Calculated properties

With r2SCAN+D3(BJ), we obtain for BiTeCl (P63mc) (+1.6% biaxial strain in the (0001) plane) an energy relative to the unstrained cell of 2.459 meV/atom and a mean in-plane stress, positive in tension of 0.862 GPa. With PW91+U, we obtain for SrZnSn₂O₆ (R3, No. 146) (using the ZnCdSn₂O₆ cell parameters) a mean electron effective mass of 0.25 m_e. With MACE-MPA-0 (machine-learned potential), we obtain for Cr6ZnGeC2 (P4/mmm) a formation energy of 0.03 eV/atom. With DFT (PBE), we obtain for CuPt-ordered Ga₂PAs (R3m, No. 160) (+1.6% [0001] uniaxial strain) (remark: without LO-TO splitting) a highest zone-center phonon frequency of 327 cm-1. With DFT (PBE), we obtain for B2 LuMg (Pm3̄m, No. 221) a density of 6.401 g/cm³, a mean distance to the nearest neighbour of 3.226 Å, a lattice constant a of 3.725 Å and a mean distance from the Mg site to its 8 nearest neighbours of 3.226 Å. As measured, it has a = 3.7 Å (diffraction). With MACE-MPA-0 (machine-learned potential), we obtain for BaSrHfZrO6 (F-43m) a volume of 14.8 Å³/atom. With HSEsol, we obtain for a two-dimensional crystal of InSbSeTe₂ (-1% equibiaxial in-plane strain) a computed smallest direct gap of 1.145 eV. With DFT (PBE), we obtain for GaAlNSb (R3m, No. 160) (using the GaAlNAs cell parameters) a density of states within about 0.2 eV of the Fermi level of 0.302 states/eV per atom and a mean Fermi velocity of 5.411 10⁵ m/s. With MACE-MPA-0 (machine-learned potential), we obtain for CsCl-type RhMg (Pm3̄m, No. 221) a volume of 15.4 Å³/atom. Experiment gives it a volume of 14.88 Å³/atom (diffraction). With MACE-MPA-0 (machine-learned potential), we obtain for TaNbC2 (P3m1) a bulk modulus of 304 GPa. Calculations on LuNi₂B₂C (I4/mmm, No. 139) (at a pressure of 6 GPa) with r2SCAN meta-GGA yield a volume of 10.1 Å³/atom. Calculations on SiSe₂ (Pa3̄, No. 205) with DFT-LDA yield a volume of 18.7 Å³/atom. When SiSe2 (Ibam) is measured, the volume is 28.25 Å³/atom (diffraction). Calculations on In₃Al₅N₈ (P3m1, No. 156) (+4.5% [0001] uniaxial strain) with DFT (PBEsol) yield an energy relative to the unstrained cell of 21.80 meV/atom and a uniaxial stress, positive in tension of 13.02 GPa. Calculations on Pt₃PdSi₄ (Pm, No. 6) (+1.5% [100] uniaxial strain) with DFT (PBEsol) yield a volume of 14.9 Å³/atom. Calculations on Hg3Zn5S8 (P3m1) with HSE06@PBE yield a computed band gap of 1.42 eV. With EAM (force field), we obtain for MgAg₆ (I4/mmm, No. 139) (-1% [100] uniaxial strain) an energy relative to the unstrained cell of 0.461 meV/atom and a uniaxial stress, positive in tension of -0.868 GPa. With PET-MAD-S 1.6 (machine-learned potential), we obtain for FeSi-type RuSi (P2₁3, No. 198) (ε_biax = +1% in the (001) plane) a volume of 13.2 Å³/atom. Calculations on WMoSb₂ (P6̄m2, No. 187) (ε_biax = +1.6% in the (101̄0) plane) with DFT (PBE) yield a lattice constant c of 7.371 Å, a density of 10.70 g/cm³, a mean distance to the nearest neighbour of 2.754 Å, a shortest distance from Sb to its first shell of neighbours of 2.752 Å, a longest distance from Sb to its first shell of neighbours of 2.770 Å and a strain normal to the (10-10) plane of -1.781 %. With DFT (PBEsol), we obtain for HfTaV2Si4 (Pmmm) a formation energy of -0.35 eV/atom. With MACE-MPA-0 (machine-learned potential), we obtain for CO₂ (Ima2, No. 46) (ε_biax = +2% in the (010) plane) a volume of 9.7 Å³/atom. Experiment gives unstrained CO2 (Pa-3) a volume of 14.82 Å³/atom (150 K, diffraction). With DFT (PBEsol), we obtain for SnGeSi₂O₈ (Pm, No. 6) (-2.25% (100) biaxial strain, out-of-plane dimension fixed) an energy relative to the unstrained cell of 19.66 meV/atom and a mean in-plane stress, positive in tension of -15.19 GPa. With DFT (PBE), we obtain for YAlB2N4 (Pm) (remark: doubtful) a mean electronic relative permittivity of 6.065 and a long-wavelength refractive index (mean over directions) of 2.463. With DFT-LDA, we obtain for LiZnAuSn (F4̄3m, No. 216) (using the LiScAuSn cell parameters) a density of states within about 0.2 eV of the Fermi level of 0.279 states/eV per atom and a mean Fermi velocity of 9.928 10⁵ m/s. Calculations on Mg₃Al₂N₄ (C2/c, No. 15) (-1.5% [001] uniaxial strain) with PET-MAD-S 1.6 (machine-learned potential) yield a volume of 10.8 Å³/atom.